First-principles data

crystal	symmetry	system	method	remark	result	observed
tetragonal magnesium sulphide (MgS)	P42/mnm	-	DD-r²SCANH	-	calculated smallest direct gap 5.577 eV	-
tetragonal Li2TeS4	I-42m	-	DFT-HSE06	-	calculated smallest direct gap 2.832 eV	-
orthorhombic carbon ditelluride (CTe2)	Cmce	-	HSE06+D3	-	calculated smallest direct gap 1.707 eV	-
rhombohedral Ba2CaB6O12	R-3	-	r²SCANh	-	calculated smallest direct gap 6.767 eV; median energy of the optical transitions 13.06 eV	-
rhombohedral In6AlSb7	R3	-	DFT-r2SCAN	-	calculated smallest direct gap 0.304 eV	-
triclinic C8H22N2O20	P-1	external pressure of 1.5 GPa	rVV10	doubtful: the cell's symmetry or starting geometry may have kept it from a lower structure	calculated smallest direct gap 3.122 eV	C8H22N2O20 (P-1) at ambient pressure: optical gap = 4.01 eV
BaNb2O6	Pbcn	-	B3PW91	-	calculated smallest direct gap 5.402 eV	BaNb2O6 (C2221): band gap = 3.84 eV (powder, diffuse reflectance)
Pb2CdBeS4	P3m1	on the lattice of Pb2CdBeSe4	r²SCAN+rVV10	-	calculated smallest direct gap 1.154 eV	-
β-cristobalite SiO2	I-42d	+4.5% shear strain between [100] and [001]	DFT-r2SCAN	-	calculated smallest direct gap 6.489 eV	unstrained SiO2 (P42/mnm): optical gap = 8.75 eV (single crystal, 290 K, optical absorption threshold)
tetragonal RbAgHgS2	I-4m2	-	DFT-HSE06	-	calculated smallest direct gap 1.267 eV	-
orthorhombic LaYAl2O6	Imm2	-	GW (G₀W₀@PBE)	-	calculated smallest direct gap 5.981 eV	-
NiAs-type barium monoxide	-	-	DFT-HSE06	-	calculated smallest direct gap 3.867 eV; shear modulus (Hill average) 29.68 GPa; Young's modulus (Hill average) 78.38 GPa; elastic constant C11 114.7 GPa; elastic constant C12 64.05 GPa; elastic constant C13 31.42 GPa	BaO (NaCl type, Fm-3m): smallest direct gap = 3.98 eV (single crystal, 2 K, direct gap at X point); BaO (rock salt, Fm-3m): shear modulus = 36.7 GPa (280 K, adiabatic, Hill average of single-crystal constants, ultrasonic pulse)